Q: What does DFT (PBE) give for In4Sb3As [P-43m]?
A: The volume per atom is 34.7 Å³/atom.

Task: estimate the SevenNet-l3i5 (machine-learned potential) result for Ca3BN3 [P4/mmm, tetragonal] (-2.4% isotropic strain within the (001) plane).
Answer: volume per atom 14.4 Å³/atom
Measurements on unstrained Ca3BN3 (P4/mmm) find a volume of 14.78 Å³/atom (diffraction).

Task: estimate the DFT-LDA result for villiaumite (sodium fluoride).
Answer: Voigt–Reuss–Hill shear modulus 37.08 GPa, polycrystalline Young's modulus (Hill) 92.64 GPa, elastic stiffness coefficient c11 134.9 GPa, elastic stiffness coefficient c12 24.85 GPa, elastic stiffness coefficient c44 28.32 GPa and highest Gamma-point phonon wavenumber of the calculated cell 312.6 1/cm
In the lab, NaF (Fm-3m) shows a shear modulus of 31.3 GPa (298 K, Hill average of single-crystal elastic constants, ultrasonic), a Young's modulus of 79.01 GPa (single crystal), a C11 of 108.5 GPa (4.2 K), a C12 of 24.59 GPa (single crystal, 300 K) and a C44 of 27.94 GPa (300 K).

Q: What does DFT (PBEsol) give for KSnP [P6_3mc, hexagonal]?
A: The Debye temperature (elastic) is 253.2 K.

Task: estimate the RPBE result for perovskite potassium metatantalate (biaxially strained by +2.4% in the (001) plane, cell otherwise fixed).
Answer: calculated energy gap 2.00 eV
In the lab, unstrained KTaO3 (Pm-3m) shows a band gap of 3.5 eV (powder, diffuse reflectance).

Task: estimate the CHGNet 0.3.0 (machine-learned potential) result for Cu3Au-type PdCu3 (+0.8% isotropic strain within the (001) plane).
Answer: minimum optical phonon frequency ω_min at the Γ point (imaginary modes negative) 97.80 1/cm

Q: What does DFT (PBEsol) give for Pd [Fm-3m] (+3.38% shear strain between [110] and [001])?
A: The avg. NN distance r_NN is 2.708 Å, the min. Pd–1NN distance is 2.708 Å and the d_max from Pd to its first coordination shell is 2.774 Å.

Q: What does DFT (PBEsol) give for Ga3P2Sb [Imm2] (remark: doubtful)?
A: The conduction-band effective mass is 0.07 m0.

Task: estimate the DFT (PBE) result for LaAl2Ge2 [P-3m1, trigonal].
Answer: near-Fermi-level density of states (DOS, window half-width ≈ 0.2 eV) 0.367 states/eV per atom

Task: estimate the DFT (PBE) result for TiSi2C3 [I-4m2, tetragonal] (remark: doubtful: it includes the strain energy of another functional's geometry).
Answer: E_f -0.12 eV per atom

Task: estimate the HSE06@PBE result for wurtzite gallium mononitride [P6_3mc, hexagonal] (-1.6% isotropic strain within the (11-20) plane).
Answer: calculated energy gap 3.34 eV
Measurements on unstrained GaN (P63mc) find a band gap of 3.44 eV (direct).

Q: What does DFT-LDA give for antifluorite Rb2Se [Fm-3m]?
A: The K_0 is 18 GPa.

Task: estimate the SCAN result for CdHgTe2 [P-4m2, tetragonal] (remark: doubtful: it includes the strain energy of another functional's geometry).
Answer: mixing energy relative to CdTe and HgTe in the F-43m structure 6.758 meV per atom

Task: estimate the WC result for metallic silver [Fm-3m, cubic] (+0.75% isotropic strain within the (001) plane).
Answer: ⟨v_F⟩ 14.12 10⁵ m/s, polarization-averaged intraband plasma energy 9.193 eV, ω_p (basal plane) 9.193 eV, ω_p ∥ c 9.193 eV, orientationally averaged ρλ figure of merit 8.350 10⁻¹⁶ Ω m² and ρλ figure of merit for basal-plane transport 8.339 10⁻¹⁶ Ω m²
Experiment gives unstrained Ag (Fm-3m) a plasma energy of 9.01 eV (Drude fit by eye to infrared optical constants), a plasma energy of 9.2 eV (Drude plasma energy) and a plasma energy of 9.12 eV (Drude model).

Q: What does HSE06@PBE give for BeZnS2 [P3m1, trigonal]?
A: The calculated minimum direct energy gap is 4.488 eV.

Q: What does PBE+D3 give for AlBAs2 [R3m, rhombohedral]?
A: The hole effective mass (harmonic mean over directions) is 0.215 m0.